Computed values

ordered In$_{0.5}$Ga$_{0.5}$As$_{0.25}$Sb$_{0.75}$ [P1], cadmium at the gallium position (next to 4 Sb), 1 in 8 by r2SCAN => unit cell dimension a 4.403 angstrom, b-axis lattice constant 7.662 angstrom, lattice constant c 7.655 angstrom, mean dopant-site bond length (CN = 4) 2.762 angstrom, ΔV/V (per-atom volumes) 0.503 %
BiSb3S3Te3, sheet by r2SCAN => unit cell dimension a 4.134 angstrom, b-axis lattice constant 7.230 angstrom, geometric thickness (center to center of the outermost atoms) 7.046 angstrom
zeta-Fe2N-type ditungsten carbide by PBE => unit cell dimension a 4.750 angstrom, b-axis lattice constant 6.102 angstrom, lattice constant c 5.231 angstrom [experimental value: a = 4.719, b = 6.017, c = 5.181 Å (single crystal, single-crystal X-ray diffraction, on the paper's own axes)]
Y$_{3}$In$_{2}$N$_{5}$ [R$\bar{3}$m] by PBE => unit cell dimension a 3.450 angstrom, lattice constant c 40.83 angstrom, D$_{calc}$ 6.705 g/cc, average nearest-neighbor distance ⟨d$_{NN}$⟩ 2.407 angstrom, shortest interatomic distance d$_{min}$ 2.401 angstrom
TaNbC2 [P-6m2] by LDA => unit cell dimension a 3.662 angstrom, lattice constant c 4.366 angstrom, D$_{calc}$ 9.758 g/cc, average nearest-neighbor distance ⟨d$_{NN}$⟩ 2.114 angstrom, shortest interatomic distance d$_{min}$ 2.114 angstrom
cubic diamond (carbon) by PBEsol => unit cell dimension a 3.554 angstrom, D$_{calc}$ 3.555 g/cc, average nearest-neighbor distance ⟨d$_{NN}$⟩ 1.539 angstrom, shortest distance between non-H atoms 1.539 angstrom [experimental value: a = 3.57 Å (cubic, 298 K), density 3.52 g/cm³ (diamond, natural)]
fcc nickel hydride by PBE => unit cell dimension a 3.723 angstrom, D$_{calc}$ 7.687 g/cc, average nearest-neighbor distance ⟨d$_{NN}$⟩ 1.861 angstrom, shortest interatomic distance d$_{min}$ 1.861 angstrom [experimental value: a = 3.725 Å (β, fcc)]
Zr$_{3}$WRu$_{2}$Si$_{3}$ [Amm2] by PBEsol => unit cell dimension a 3.499 angstrom, b-axis lattice constant 11.78 angstrom, lattice constant c 6.908 angstrom, D$_{calc}$ 8.679 g/cc, average nearest-neighbor distance ⟨d$_{NN}$⟩ 2.565 angstrom, shortest interatomic distance d$_{min}$ 2.421 angstrom